Calculated properties

At the BLYP level, Zr3MnAl3Si2 (P-62m, hexagonal) shows a mean atomic volume of 17 Å³/atom.
According to SevenNet-l3i5 (machine-learned potential), SrIn2SnO6 (R-3, rhombohedral) (ε_biax = -0.5% in the (0001) plane) has a mean atomic volume of 16 Å³/atom.
According to HSE, AcLaTl2Te3Se (P1, triclinic) has a mean atomic volume of 38 Å³/atom.
At the HSE level, In3GaAl2Sb6 (Cm, monoclinic) (ordered, space group Cm, 50% unlike pairs) shows a mean atomic volume of 32 Å³/atom.
At the GGA-PBEsol level, Rh8Co (I4/mmm) (at 4 GPa) shows a mean atomic volume of 13 Å³/atom.
According to OFR2, BaTiSb2 (Cmcm, orthorhombic) has a mean atomic volume of 31 Å³/atom.
According to EAM (force field), FeCoPd2 (Pmmm, orthorhombic) has a mean atomic volume of 13 Å³/atom.
At the MACE-MPA-0 (machine-learned potential) level, Ga2Al4N3As3 (Cm) (remark: doubtful: it relaxed to a cell whose proportions differ from the given one's by over 8%) shows a mean atomic volume of 16 Å³/atom.
At the r²SCAN level, PdPtSi2 (P4mm, tetragonal) shows a mean atomic volume of 14 Å³/atom.
According to GGA-PBEsol, MgVF6 (C2/m, monoclinic) has a mean atomic volume of 13 Å³/atom.
According to r²SCAN, Cs2TeCl2Br4 (I4/mmm, tetragonal) has a mean atomic volume of 36 Å³/atom.
At the HSE level, Cr3C2 (Cmcm, orthorhombic) (ε_biax = +1% in the (001) plane) shows a mean atomic volume of 9 Å³/atom. When unstrained Cr3C2 (Pnma) is measured, the volume is 8.98 Å³/atom (diffraction).